Computed values

Calculations on cadmium mercury telluride (CdHgTe2) in No. 156 ((0001) in-plane biaxial strain of +1.5%, no out-of-plane cell relaxation) with DFT-PBEsol (remark: without LO-TO splitting) yield a highest phonon wavenumber at q = 0 (without LO–TO splitting) of 136 cm⁻¹.
Calculations on the Co-Al compound CoAl3 in No. 123 (+2.4% strain along the [100] axis, no transverse cell relaxation) with PET-OMat-S (machine-learned potential) (remark: without LO-TO splitting) yield a highest phonon wavenumber at q = 0 (without LO–TO splitting) of 284 cm⁻¹.
Calculations on CoSi in P63/mmc with DFT-PBE yield a density of states N(E) averaged over approximately E_F ± 0.2 eV of 0.517 states/eV per atom, an average band velocity magnitude at E_F of 5.295 10⁵ m/s and an energy relative to the P213 phase of 242.0 meV per atom.
Calculations on the Sr-Ga compound SrGa3 in No. 221 with DFT-PBE yield a bulk modulus B_0 of 38 GPa.
Calculations on Na4SSe in No. 123 ((001) in-plane biaxial strain of +2%, no out-of-plane cell relaxation) with DFT-PBEsol (remark: doubtful) yield a lowest optical-branch frequency at the BZ center (negative for an imaginary mode) of 115.5 cm⁻¹.
With DFT-PBE, we obtain for Nb6Mn8Ni8Si7 in Fm-3m a magnetization M of 0.3 Bohr magnetons per atom.
Calculations on the Co-Pt-Ni compound Co6PtNi in No. 187 (uniaxial [0001] strain of +1.6%) with EAM (force field) yield a cell volume per atom of 11 Å^3/atom.
Experiment gives unstrained VBO3 (R-3c) a volume of 8.64 Å³/atom (diffraction). With DFT-PBEsol, we obtain for calcite-type vanadium borate (-0.5% (0001) biaxial strain) a cell volume per atom of 9 Å^3/atom.
Calculations on nickel(II) telluride in No. 194 (keeping the PdTe lattice) with DFT (LDA) yield a density of states N(E) averaged over approximately E_F ± 0.2 eV of 0.740 states/eV per atom, an average band velocity magnitude at E_F of 4.338 10⁵ m/s and a maximum spin magnetic moment on a single atom of 0.000 μB.
With r2SCAN+D3(BJ), we obtain for TiSnTaS6 in P3m1 an E_form of -1.1 eV/atom.
With DFT-PBEsol, we obtain for Tl2SiSe3 in No. 2 a cell volume per atom of 28 Å^3/atom.
Calculations on MgSiN2 in R3m with MACE-MPA-0+D3(BJ) (machine-learned potential) yield an E_form of -1.0 eV/atom.
With MS2, we obtain for tantalum niobium phosphide (TaNbP2) in No. 8 a theoretical energy band gap of 0.0 eV.
With DFT-PBE, we obtain for rock-salt zirconium carbide (uniaxial [001] strain of +4.5%) a density of states N(E) averaged over approximately E_F ± 0.2 eV of 0.156 states/eV per atom, an average band velocity magnitude at E_F of 5.527 10⁵ m/s, an elastic strain energy of 29.49 meV per atom and a tension-positive uniaxial stress of 15.06 GPa.
Calculations on barium strontium manganese oxide (BaSrMn2O6) in No. 187 (uniaxial [1-100] strain of +2.4%) with DFT (r2SCAN) (remark: not the ground state) yield a cell volume per atom of 13 Å^3/atom.
Calculations on MgSn3O4 in P4mm (at 1 GPa) with rev-vdW-DF2 yield a hole conductivity effective mass (directional harmonic mean) of 1.051 m₀.
Calculations on In2SbAs in No. 99 with DFT (LDA) (remark: without LO-TO splitting) yield a highest phonon wavenumber at q = 0 (without LO–TO splitting) of 167 cm⁻¹.
With DFT-PBE, we obtain for MnFeAuAl in F-43m (on the lattice of MnFeNiAl) a density of states N(E) averaged over approximately E_F ± 0.2 eV of 0.504 states/eV per atom, an average band velocity magnitude at E_F of 3.985 10⁵ m/s, a spin polarisation near the Fermi level of 17.85 % and a maximum spin magnetic moment on a single atom of 2.750 μB.
Calculations on thallium bismuth oxide (TlBiO3) in No. 221 with PW91 yield a density of states N(E) averaged over approximately E_F ± 0.2 eV of 0.412 states/eV per atom.
Calculations on LuTaO4 in Cmmm with MACE-MPA-0 (machine-learned potential) (remark: without LO-TO splitting) yield a highest phonon wavenumber at q = 0 (without LO–TO splitting) of 787 cm⁻¹.
With DFT-PBE, we obtain for tetragonal perovskite SRO in No. 140 (uniaxial [110] strain of +2%) an average Poisson strain of -0.487 %.
Calculations on the Ti-Pd-Ag-In compound TiPdAgIn in No. 216 with PET-MAD-S 1.6 (machine-learned potential) (remark: without LO-TO splitting) yield a highest phonon wavenumber at q = 0 (without LO–TO splitting) of 223 cm⁻¹.
Calculations on lithium hafnium phosphide (Li5HfP3) in No. 15 (-0.8% (001) biaxial strain) with DFT-PBE yield a cell volume per atom of 18 Å^3/atom.
With DFT (r2SCAN), we obtain for titanium vanadium oxide (TiV3O8) in No. 8 a cell volume per atom of 11 Å^3/atom.
Calculations on Al4NAs3 in No. 25 with DFT-PBEsol yield a bulk modulus B_0 of 85 GPa.
Calculations on tetragonal strontium stannate with DFT (r2SCAN) (remark: doubtful: it includes the strain energy of another functional's geometry) yield an E_form of -2.5 eV/atom.
With DFT-PBE, we obtain for YSc4N5 in Immm (+3% biaxial strain in the (001) plane, other dimensions held) an avg. NN distance r_NN of 2.298 Å, a shortest N–neighbor distance in the first coordination shell of 2.274 Å and a largest N–ligand distance in the first coordination shell of 2.408 Å.
With vdW-DF-cx, we obtain for SnZr5N8 in F-43m (remark: doubtful: it includes the strain energy of another functional's geometry) an E_form of -1.6 eV/atom.
Calculations on the Fe-Co-Pd-Ni compound FeCoPdNi in No. 47 (under +2.4% shear between [001] and [100]) with EAM (force field) yield an elastic strain energy of 1.850 meV per atom and a shear stress σ_s of 2.007 GPa.
With WC, we obtain for scandium lead carbide (Sc3PbC) in No. 221 a cell volume per atom of 18 Å^3/atom.
With DFT (LDA), we obtain for dhcp aluminum a lowest optical-branch frequency at the BZ center (negative for an imaginary mode) of 84.62 cm⁻¹.
With DFT (LDA), we obtain for the Fe-Pt-Mn compound Fe2PtMn9 in No. 123 (+3% strain along the [100] axis, no transverse cell relaxation) an avg. NN distance r_NN of 2.412 Å, a shortest Fe–neighbor distance in the first coordination shell of 2.375 Å and a largest Fe–ligand distance in the first coordination shell of 2.497 Å.